With r²SCAN, we obtain for Rh2IrGe4 (C2/m) a density of states at the Fermi level of 0.34 per eV per atom.
With HSE, we obtain for trigonal Li2Ac3OsO9 (P-3m1) a computed minimum direct energy gap of 0.40 eV.
Calculations on rhombohedral La6TeO12 (R-3) with r²SCAN yield an effective mass of electrons of 1.20 m0.
With r²SCAN+U, we obtain for orthorhombic Rb3Mn2Cl4F3 (Imm2) an EFG Vzz (Mn) of 3.32 ×10²¹ V/m², an asymmetry parameter of the electric field gradient at Mn of 0.98, an absolute value of eQV_zz/h at the manganese nucleus of 26.5 MHz and a highest Mn NQR frequency of 7.02 MHz.
With r²SCAN, we obtain for La2Rh5C3 (P4/mbm) a volume of 16 Å^3/atom.
Calculations on orthorhombic Ca3Zn3Al8 (Immm) with r²SCAN yield a CIE L* of 84, a CIELAB a* of 0.00, a b* coordinate in CIELAB colour space of -3 and a chroma in the CIE L*a*b* colour space of 3.
With r²SCAN, we obtain for SrAu3Ge (I4mm) a volume of 22 Å^3/atom. In experiments on SrAu3Ge (P4/nmm), the volume is 21.63 Å³/atom (295 K, diffraction).
With r²SCAN, we obtain for orthorhombic YScCu (Pnma) an Im ε_inter at ħω = 0.5 eV of 49, an Im ε_inter at ħω = 0.75 eV of 35, an Im ε_inter at ħω = 1 eV of 31, an Im ε_inter at ħω = 1.25 eV of 28, an Im ε_inter at ħω = 1.5 eV of 27 and an Im ε_inter at ħω = 2 eV of 16.